{"formula": "V2HfSiC4", "sg": "P3m1", "xc": "PBEsol+DMFT", "largest screened d-shell local moment in the paramagnetic phase [μB]": 0.307, "maximum short-time (τ = 0) d-shell moment [μB]": 1.732, "m*/m_band": 1.229}
{"formula": "HfZrB2", "sg": "P4/mmm", "xc": "PET-MAD-S 1.6 (machine-learned potential)", "lowest q = 0 optical phonon frequency ν_opt (minus sign if imaginary) [cm⁻¹]": 146.5}
{"formula": "HfAgCuRb2Te4", "sg": "C222", "case": "under an applied pressure of 1 GPa", "xc": "DFT (PBEsol)", "average volume per atom [A^3/atom]": 30.7}
{"formula": "LiAg2NbSe4", "sg": "P-42m", "xc": "MS-B86bl", "calculated electronic band gap [eV]": 1.32}
{"formula": "C18H10Cl2O2S2", "sg": "P-1", "case": "-1.5% uniaxial strain along [100]", "xc": "DD-PBE0", "calculated lowest direct bandgap [eV]": 2.906, "measured": "unstrained C18H10Cl2O2S2 (P-1): optical gap 2.08 eV (295 K, optical spectroscopy)"}
{"formula": "cubic GaMn3", "sg": "Fm-3m", "xc": "HISS", "magnetic moment [Bohr magnetons per atom]": 1.01, "measured": "GaMn3 (cubic D0_3, Fm-3m): saturation moment per atom 0.133 μB (film, 300 K, on V-buffered MgO, possible atomic disorder)"}
{"formula": "AlNi2Ba2", "sg": "Immm", "xc": "BEEF-vdW", "calculated electronic band gap [eV]": 0.00}
{"formula": "TiZrTa2Si4", "sg": "Pm", "xc": "MS2", "calculated electronic band gap [eV]": 0.00}
{"formula": "GeAs4STe6", "sg": "P-3m1", "case": "ε_biax = +0.5% in the (0001) plane", "xc": "DFT (LDA)", "calculated lowest direct bandgap [eV]": 0.401}
{"formula": "PdPt2CoGe4", "sg": "Pm", "xc": "PET-OMat-S (machine-learned potential)", "bulk modulus B [GPa]": 137}
{"formula": "GaAl5N5As", "sg": "P1", "case": "ε_biax = +2.4% in the (001) plane", "xc": "DD-PBE0", "calculated lowest direct bandgap [eV]": 2.000}
{"formula": "Mg5Se4Te", "sg": "R3m", "xc": "DFT (PBEsol)", "hole eff. mass (directional harmonic avg.) [m_0]": 0.488}